tetragonal tungsten disilicide (WSi2) (I4/mmm, No. 139) | r2SCAN+rVV10 on rescaled r2SCAN geometries | energy of formation -0.33 eV per atom [experimental value: formation enthalpy = -92 kJ/mol (MoSi2-type, C11b, 298 K)]
MnP-type palladium monosilicide (Pnma, No. 62) | rev-vdW-DF2 (remark: counts from a falsely ferromagnetic state of an element) | energy of formation -0.52 eV per atom [experimental value: formation enthalpy = -57.8 kJ/mol]
cubic tungsten mononitride (WN) (Pm-3m, No. 221) | r2SCAN meta-GGA | energy of formation -0.48 eV per atom [experimental value: WN (phase not stated): formation enthalpy = -24 kJ/mol, or -0.124 eV/atom]
MnP-type WP (Pnma) | rev-vdW-DF2 (remark: not checked against measurements) | energy of formation (from solid W and black phosphorus) -0.39 eV per atom
Mo8P5 (Pm) | RPBE//rev-vdW-DF2 (remark: not checked against measurements) | energy of formation (from solid Mo and black phosphorus) -0.49 eV per atom
trigonal triniobium octachloride (Nb3Cl8) (P-3m1, No. 164) | r2SCAN+rVV10//rev-vdW-DF2 (remark: not checked against measurements; open d shells are described poorly without a U) | energy of formation -1.65 eV per atom [experimental value: formation enthalpy = -1610 kJ/mol (Nb3Cl8 type)]
hexagonal Ru2B3 (P63/mmc, No. 194) | rev-vdW-DF2 (remark: not checked against measurements) | energy of formation -0.33 eV per atom
hexagonal titanium diboride (TiB2) (P6/mmm, No. 191) | RPBE on rescaled r2SCAN geometries | energy of formation -1.03 eV per atom [experimental value: formation enthalpy = -71 kcal/mol (C32, hexagonal)]
BN (P-6m2) | rev-vdW-DF2 (remark: not checked against measurements) | energy of formation (from α-boron and N₂ gas) -1.33 eV per atom
orthorhombic Hf3P2 (Pnma, No. 62) | rev-vdW-DF2 (remark: not checked against measurements) | energy of formation (from solid Hf and black phosphorus) -1.18 eV per atom
orthorhombic titanium disilicide (TiSi2) (Fddd, No. 70) | PBEsol on rescaled r2SCAN geometries | energy of formation -0.67 eV per atom [experimental value: formation enthalpy = -0.554 eV/atom (mass spectrometry)]
beta-PdCl2 (R-3) | optB88-vdW//rev-vdW-DF2 (remark: not checked against measurements; counts from a falsely ferromagnetic state of an element; has imaginary modes) | energy of formation -0.67 eV per atom [experimental value: PdCl2 (Pnnm): formation enthalpy = -0.6561 eV/atom (298 K)]
RhSi (Pnma) | rev-vdW-DF2 in VASP | energy of formation -0.79 eV per atom [experimental value: RhSi (P213): formation enthalpy = -122.17 kJ/mol]
hexagonal palladium silicide (Pd2Si) (P-62m, No. 189) | RPBE on rescaled r2SCAN geometries | energy of formation -0.66 eV per atom [experimental value: formation enthalpy = -240 kJ/mol, or -0.828 eV/atom (298 K)]
corundum V2O3 (R-3c) | rev-vdW-DF2 (remark: not checked against measurements; open d shells are described poorly without a U) | energy of formation -2.44 eV per atom [experimental value: formation enthalpy = -1226 kJ/mol (298 K)]
hexagonal pentatitanium trisilicide (Ti5Si3) (P63/mcm, No. 193) | r2SCAN+rVV10 on rescaled r2SCAN geometries | energy of formation -0.82 eV per atom [experimental value: formation enthalpy = -592 kJ/mol, or -0.767 eV/atom (high-temperature direct synthesis calorimetry)]
cubic cobalt monosilicide (CoSi) (P213, No. 198) | r2SCAN+rVV10 on rescaled r2SCAN geometries | energy of formation -0.53 eV per atom [experimental value: formation enthalpy = -100 kJ/mol (298 K)]
cubic niobium carbide (NbC) (Fm-3m, No. 225) | RPBE on rescaled r2SCAN geometries | energy of formation -0.61 eV per atom [experimental value: formation enthalpy = -134.9 kJ/mol (298 K)]
D022 NbAl3 (I4/mmm) | rev-vdW-DF2 | energy of formation -0.42 eV per atom
cuprite (cuprous oxide) | optB88-vdW//rev-vdW-DF2 (remark: not checked against measurements) | energy of formation -0.54 eV per atom [experimental value: formation enthalpy = -169 kJ/mol, or -0.584 eV/atom (298 K)]
cubic titanium nitride (TiN) (Fm-3m, No. 225) | r2SCAN meta-GGA | energy of formation -1.93 eV per atom [experimental value: formation enthalpy = -336.4 kJ/mol, or -1.7432 eV/atom (298 K)]
monoclinic palladium diphosphide (PdP2) (C2/c, No. 15) | rev-vdW-DF2 (remark: not checked against measurements; counts from a falsely ferromagnetic state of an element) | energy of formation (from solid Pd and black phosphorus) -0.45 eV per atom
hexagonal dinickel phosphide (Ni2P) (P-62m, No. 189) | r2SCAN+rVV10//rev-vdW-DF2 (remark: not checked against measurements) | energy of formation (from solid Ni and black phosphorus) -0.50 eV per atom
W2N (R-3m) | rev-vdW-DF2 (remark: not checked against measurements) | energy of formation -0.27 eV per atom [experimental value: W2N (Fm-3m): formation enthalpy = -17 kcal/mol, or -0.246 eV/atom (298 K)]